cubic Nb$_{6}$AlSnC$_{2}$ (Fm-3m, No. 225)
functional: DFT-PBEsol
formation enthalpy: -0.2 eV/atom

Nb3TaTi4 (P4/mmm)
functional: MACE-MPA-0 (machine-learned potential)
remark: doubtful: it relaxed to a cell whose proportions differ from the given one's by over 8%
formation enthalpy: 0.1 eV/atom

orthorhombic Sb$_{2}$InSn (Cmmm, No. 65)
functional: MACE-MPA-0 (machine-learned potential)
formation enthalpy: 0.0 eV/atom

monoclinic Ag$_{2}$Al$_{2}$SeS$_{3}$ (C2, No. 5)
functional: PET-MAD-S 1.6 (machine-learned potential)
formation enthalpy: -0.9 eV/atom

trigonal Mo$_{3}$RhPt$_{2}$ (P3m1, No. 156)
functional: DFT-PBEsol
formation enthalpy: 0.0 eV/atom

tetragonal ordered Sn$_{0.625}$Ge$_{0.375}$O (P4mm, No. 99)
functional: rev-vdW-DF2
formation enthalpy: -1.4 eV/atom

orthorhombic MgCdCo$_{2}$O$_{4}$ (Cmmm, No. 65)
functional: DFT-r2SCAN
formation enthalpy: -1.5 eV/atom

orthorhombic Ba$_{4}$SrCaN$_{2}$Bi$_{2}$ (Cmmm, No. 65)
functional: LAK
remark: doubtful: it includes the strain energy of another functional's geometry
formation enthalpy: -0.9 eV/atom

ordered Cs2Se0.25S0.25Te0.5 (#10)
functional: SCAN+rVV10
remark: doubtful: it includes the strain energy of another functional's geometry
formation enthalpy: -1.2 eV/atom

RhCoAl2 (Fm-3m)
functional: DFT-HSE06
formation enthalpy: -0.9 eV/atom

monoclinic In$_{3}$SiCP$_{2}$N (Pm, No. 6)
functional: DFT-r2SCAN
formation enthalpy: 0.0 eV/atom

orthorhombic W$_{3}$Nb (Cmcm, No. 63)
functional: PET-OMat-S (machine-learned potential)
formation enthalpy: 0.0 eV/atom

hexagonal La$_{2}$YScO$_{6}$ (P-6m2, No. 187)
functional: MS2
formation enthalpy: -3.4 eV/atom

monoclinic SnSi$_{6}$CGe$_{6}$ (Cm, No. 8)
functional: DFT-HSE06
remark: doubtful: it includes the strain energy of another functional's geometry
formation enthalpy: 0.2 eV/atom

orthorhombic BaLaCuS$_{2}$Se (Cmcm, No. 63)
functional: DFT-PBEsol
formation enthalpy: -1.7 eV/atom

rhombohedral Pb$_{6}$MoW$_{3}$O$_{18}$ (R3, No. 146)
functional: DFT-PBEsol
formation enthalpy: -1.8 eV/atom

rhombohedral Rb$_{2}$KAu$_{3}$Bi$_{2}$ (R-3m, No. 166)
functional: DFT-HSE06
formation enthalpy: -0.4 eV/atom

cubic TiVFeCo (F-43m, No. 216)
functional: DFT-r2SCAN
formation enthalpy: -0.2 eV/atom

Mg3LaSc2 (P4/mmm)
functional: vdW-DF-cx
remark: doubtful: it includes the strain energy of another functional's geometry
formation enthalpy: 0.0 eV/atom

CrMo3C2N2 (P-6m2)
functional: optB86b-vdW
formation enthalpy: -0.4 eV/atom

CuPo (F-43m)
functional: DFT-r2SCAN
formation enthalpy: 0.2 eV/atom

rhombohedral Ca$_{2}$Ni$_{3}$As (R-3m, No. 166)
functional: RPA@r2SCAN
formation enthalpy: -0.3 eV/atom

tetragonal Ca$_{2}$Ag$_{2}$STeF$_{2}$ (P4mm, No. 99)
functional: r2SCAN+rVV10
formation enthalpy: -2.2 eV/atom

ScP (Pm-3m)
functional: RPA@r2SCAN
formation enthalpy: -1.0 eV/atom
experiment: ScP (Fm-3m): formation enthalpy = -343 kJ/mol (298 K, Knudsen effusion at 1767-2209 K)